First-principles data

| Formula | Space group | Case | Functional | Remark | Result | measured |
|---|---|---|---|---|---|---|
| alpha-quartz SiO2 | P3221 | - | PBEsol | without LO-TO splitting | highest Γ-point phonon frequency 1140 cm⁻¹ | highest zone-centre phonon 1157 cm⁻¹ (1.5 K, infrared reflectivity fit) |
| ordered Cd0.5Mg0.5Te | P3m1 | -1.6% isotropic strain within the (0001) plane | PBEsol | - | hole conductivity effective mass (directional harmonic mean) 0.281 m_0; total energy per atom referenced to zero strain 3.829 meV atom⁻¹; average in-plane stress (tensile positive) -1.096 GPa | - |
| Mg2ZnCdO4 | P-4m2 | ε_[110] = +2%, uniaxial | LAK | - | calculated direct band gap 1.970 eV | - |
| MgPb2SSe2 | P-3m1 | - | PET-OMat-S (machine-learned potential) | - | lowest ω_opt(Γ) (< 0 if imaginary) 43.67 cm⁻¹ | - |